- ordered Sn₀.₃₇₅Si₀.₁₂₅Ge₀.₅ (Cm), (001) biaxial strain, ε = +1%: PBE0 (remark: doubtful: the k-mesh, or the interpolation on it, may be too coarse) theoretical band gap Eg 0.5 eV
- FeMnNi (Fmm2), +1% uniaxial strain parallel to [100]: MEAM (force field) strain energy per atom 0.314 meV per atom, uniaxial normal stress (compression negative) 0.870 GPa
- IrNiSi4 (R-3m): PBEsol volume 14 Å³ per atom
- BN₃ScY (C2/m): optB88-vdW mh* (harmonic average over directions) 1.312 mₑ
- F₃Sc (Pm-3m): r2SCAN volume 17 Å³ per atom; vs lab value: volume 16.15 Å³/atom (300 K, diffraction)
- MoS₄Ta (P-6m2): PBE+D3(BJ) frequency of the lowest Γ-point optical mode (negative values denote imaginary frequencies) 27.23 cm^-1
- CdO₂Sn (P4mm): rev-vdW-DF2 volume 17 Å³ per atom
- B₂C₃Cd₆O₃ (Pmm2): PBE volume 15 Å³ per atom
- hcp Ir (P63/mmc), +1% biaxial strain in the (0001) plane: MEAM (force field) frequency of the lowest Γ-point optical mode (negative values denote imaginary frequencies) 145.2 cm^-1
- Ag3VO4 (P-1), +3% biaxial strain in the (001) plane, other dimensions held: r2SCAN theoretical minimum direct band gap 1.603 eV
- CdZnSi4O10 (Amm2): r2SCAN density 4.650 g cm⁻³, average nearest-neighbor distance ⟨dNN⟩ 1.737 Å, unit-cell parameter a 9.970 Å, b lattice parameter 3.087 Å, c lattice constant 10.44 Å, average distance from the Si site to its 6 nearest neighbors 1.888 Å
- Ti2CdC2 (P4mm), at 10 GPa: PBE theoretical band gap Eg 0.0 eV